Computed values

## tetragonal YInN₂ [I4₁/amd]
r²SCAN results
remark: without LO-TO splitting
highest Γ-point phonon frequency: 506 cm-1

## PdAu2Zn2 [R-3m]
HSE results
remark: without LO-TO splitting
highest Γ-point phonon frequency: 175 cm-1

## cubic Co₃AgC [Pm-3m]
GGA-PBEsol results
remark: without LO-TO splitting
highest Γ-point phonon frequency: 555 cm-1

## alpha-PbO [P4/nmm], ε_biax = +3% in the (110) plane
LDA results
remark: without LO-TO splitting
highest Γ-point phonon frequency: 421 cm-1

## orthorhombic LaNi₃Cu₂ [Cmmm]
GGA-PBEsol results
remark: without LO-TO splitting
highest Γ-point phonon frequency: 291 cm-1

## monoclinic SnZrSi₂O₇ [C2]
HSE results
remark: without LO-TO splitting
highest Γ-point phonon frequency: 1029 cm-1

## Y2LaNi [P4mm]
PET-OMat-S (machine-learned potential) results
remark: without LO-TO splitting
highest Γ-point phonon frequency: 135 cm-1

## orthorhombic TiNb₂Al₉ [Fmmm]
PET-OMat-S (machine-learned potential) results
remark: without LO-TO splitting
highest Γ-point phonon frequency: 374 cm-1

## tetragonal CaAgMgSi₂ [I-4m2], at the lattice parameters of CaAgZnSi₂
MACE-MPA-0 (machine-learned potential) results
remark: without LO-TO splitting
highest Γ-point phonon frequency: 498 cm-1

## orthorhombic Rb₂P₂SO₅ [Imm2]
GGA-PBEsol results
remark: without LO-TO splitting
highest Γ-point phonon frequency: 1222 cm-1

## hexagonal BiSeBr [P6₃mc], ε_biax = +2.25% in the (0001) plane
HSE06+D3 results
remark: without LO-TO splitting
highest Γ-point phonon frequency: 182 cm-1
expt.: BiSeBr (Pnma): highest zone-centre phonon 180 cm⁻¹ (film, Raman)

## triclinic RbCdSbBr₃Cl₃ [P1]
GGA-PBEsol results
remark: without LO-TO splitting
highest Γ-point phonon frequency: 226 cm-1

## rhombohedral Ti₂GaC [R3m]
HSE results
remark: without LO-TO splitting
highest Γ-point phonon frequency: 673 cm-1

## tetragonal TiRh₄ [I4/mmm], at the lattice parameters of CrRh₄
HSE results
remark: without LO-TO splitting
highest Γ-point phonon frequency: 270 cm-1

## AlB2-type ScB2 [P6/mmm], +1.6% biaxial strain in the (0001) plane, other dimensions held
HSE results
remark: without LO-TO splitting
highest Γ-point phonon frequency: 782 cm-1

## cubic Zr₃TaC [Pm-3m], at the lattice parameters of Ti₃TaC
HSE results
remark: without LO-TO splitting
highest Γ-point phonon frequency: 717 cm-1

## cubic Pd₂Si [Fm-3m]
HSE results
remark: without LO-TO splitting
highest Γ-point phonon frequency: 317 cm-1

## B2 NiMn, -1.6% [110] uniaxial strain
PET-OMat-S (machine-learned potential) results
remark: without LO-TO splitting
highest Γ-point phonon frequency: 247 cm-1

## tetragonal TiWSi [P4/nmm], at the lattice parameters of TiVSi
HISS results
remark: without LO-TO splitting
highest Γ-point phonon frequency: 461 cm-1

## MgY3N [Pm-3m]
HSEsol results
remark: without LO-TO splitting
highest Γ-point phonon frequency: 330 cm-1

## monoclinic SnSi₆C [Pm]
GGA-PBEsol results
remark: without LO-TO splitting
highest Γ-point phonon frequency: 731 cm-1

## trigonal GaAlNP [P3m1], at the lattice parameters of GaAlNAs
HSE results
remark: without LO-TO splitting
highest Γ-point phonon frequency: 700 cm-1

## Hf4O [Pm-3m]
r²SCAN results
remark: without LO-TO splitting
highest Γ-point phonon frequency: 442 cm-1

## C5N4 [R3c], at 1 GPa
r2SCAN+D3(BJ) results
remark: without LO-TO splitting
highest Γ-point phonon frequency: 2371 cm-1